How well do first-principles methods describe TbGa (Cmcm)?

Volume. Calculations give 24.02 Å³/atom with r2SCAN and 24.39 Å³/atom with PBE. Experiment gives 24.13 Å³/atom (diffraction).